First-principles data

Formula & Symmetry & System & lab value & Functional & Remark & Result \\
\hline
RuCuCo2Al4 & I4/mmm, #139 & neutral copper antisite on the ruthenium site, cell size N_atoms = 32 & - & vdW-DF2 & - & density of states within about 0.4 eV of the Fermi level 0.442 states/eV per atom \\
YbMn2Ge2 & I4/mmm, #139 & (100) facet, 7.8 Å thick layer & - & optB86b-vdW & 4f moments left out & net moment 0.9 μB per atom \\
CdO & P6_3/mmc, #194 & (0001) facet, 9.5 Å thick layer & - & DFT (PBEsol) & - & ionization potential 5.4 eV \\
In3Se4 & R-3m, #166 & - & - & rVV10 & - & bulk modulus 40 GPa \\
Zn5S4Te & I-4, #82 & neutral hydrogen interstitial, cell size N_atoms = 30 & - & DFT (PBEsol) & - & net spin moment of the cell 1 μB; largest spin moment on one atom 0.314 μB \\
LaIn & - & film with its surfaces parallel to the (110) planes, thickness t ≈ 14 Å & - & r2SCAN meta-GGA & - & density of states within about 0.2 eV of the Fermi level 0.692 states/eV per atom \\
SrCuGe & P6_3/mmc, #194 & neutral germanium antisite on the copper site, cell size N_atoms = 24 & - & HSE06 hybrid DFT & - & density of states within about 0.4 eV of the Fermi level 0.291 states/eV per atom \\
MgMoIr2 & P4/mmm, #123 & ruthenium substitutional on iridium, 1-in-16 replacement & - & r2SCAN meta-GGA & - & substitution energy 0.8 eV \\
Ti5Mo3 & P4/mmm, #123 & (110) facet, 11.2 Å thick layer & - & r2SCAN meta-GGA & - & density of states within about 0.2 eV of the Fermi level 1.329 states/eV per atom \\
LaAuO & P4/nmm & Ni substituting for Au, 1 in 16 & - & DFT (PBEsol) & - & computed gap between filled and empty levels 0.000 eV \\
Cd2HgS2Se & Imm2, #44 & (010) facet, 4.2 Å thick layer & - & HSE06 hybrid DFT & - & electron affinity 3.7 eV \\
BaCaZn2Ge2 & P-3m1, #164 & - & - & DFT (PBEsol) & - & lowest optical phonon at the zone centre (negative if imaginary) 59.27 cm⁻¹ \\
YVO3 & Pnma, #62 & (001) facet, 10.4 Å thick layer & - & HSE06 hybrid DFT & doubtful & electron affinity 2.4 eV \\
Ba2Au4AlGe3 & P-4m2, #115 & - & - & SevenNet-l3i5 (machine-learned potential) & - & energy of formation -0.6 eV per atom \\
CoNi2Zn & I4/mmm, #139 & (100) facet, 7.1 Å thick layer & - & HSE06 hybrid DFT & doubtful: the cells may be in different spin or electronic states, so their differences needn't come from the stated change & net moment 0.8 μB per atom \\
Mg3Au2Zn & P4/mmm, #123 & - & - & MS0 & - & density of states within about 0.4 eV of the Fermi level 0.278 states/eV per atom \\
TiFeSi & P-62m, #189 & - & - & HSEsol & - & density of states within about 0.4 eV of the Fermi level 0.393 states/eV per atom; spin polarisation near the Fermi level -33.71 %; largest spin moment on one atom 2.627 μB \\
NaSr3Sb2H & Immm, #71 & (100) facet, 11.8 Å thick layer & - & r2SCAN meta-GGA & - & distance between the film's outermost nuclei 11.03 Å; shortest distance between two atoms 2.245 Å \\
NbPd7 & I4/mmm, #139 & (100) facet, 9.8 Å thick layer & - & vdW-DF3-opt1 & - & work function 5.1 eV \\
TaSn2S4Se2 & - & tellurium substitutional on sulfur (next to 3 Sn) in a sheet, 1-in-12 replacement & - & DFT (PBEsol) & - & density of states within about 0.4 eV of the Fermi level 0.252 states/eV per atom \\
BaPdCuGa2 & P4/nmm, #129 & (110) facet, 6.5 Å thick layer & - & r2SCAN meta-GGA & - & mean distance to the nearest neighbour 2.654 Å; distance between the film's outermost nuclei 4.667 Å; shortest distance between two atoms 2.447 Å \\
CuInSn & P4/nmm, #129 & (100) facet, 9.0 Å thick layer & - & DFT-LDA & doubtful & density of states within about 0.2 eV of the Fermi level 0.351 states/eV per atom \\
BaRhIn2 & Cmcm, #63 & (001) facet, 4.0 Å thick layer & - & r2SCAN meta-GGA & - & surface energy 0.9 J/m² \\
Sc2VAlO6 & R3, #146 & tin substitutional on vanadium, 1-in-4 replacement & - & r2SCAN meta-GGA & - & substitution energy 3.3 eV \\
YCuTe2 & P2/m & - & YCuTe2 (low-temperature trigonal, P-3m1): band gap 0.6 eV (ceramic) & HSE06 hybrid DFT & - & computed widest gap near the Fermi level 0.873 eV; computed gap between filled and empty levels 0.873 eV \\
Fe3CoNi & P4mm & - & - & vdW-DF-C09 & doubtful: it includes the strain energy of another functional's geometry & energy of formation 0.0 eV per atom \\
BeZnCd4Te6 & Cm & - & - & HSE06 hybrid DFT & - & volume 32 Å³ per atom \\
RhCu2Al3 & P-3m1, #164 & (11-20) facet, 6.3 Å thick layer & - & HSE06 hybrid DFT & - & computed band gap 0.0 eV \\
Ni4Bi2Sb2AsP3 & P1, #1 & - & - & r2SCAN meta-GGA & - & density 8.326 g/cm³; mean distance to the nearest neighbour 2.413 Å; lattice constant a 5.960 Å; lattice constant b 5.964 Å; lattice constant c 5.974 Å; mean distance from As to its 3 nearest neighbours 2.377 Å \\
β-MoNi4 & - & - & - & OFR2 & - & density of states within about 0.4 eV of the Fermi level 1.077 states/eV per atom \\
ScAgSe2 & P2_12_12_1, #19 & (100) facet, 7.9 Å thick layer & - & DFT (PBEsol) & - & surface energy 0.4 J/m² \\
TbCuGe & P6_3mc, #186 & - & - & SevenNet-0 (machine-learned potential) & - & volume 19 Å³ per atom \\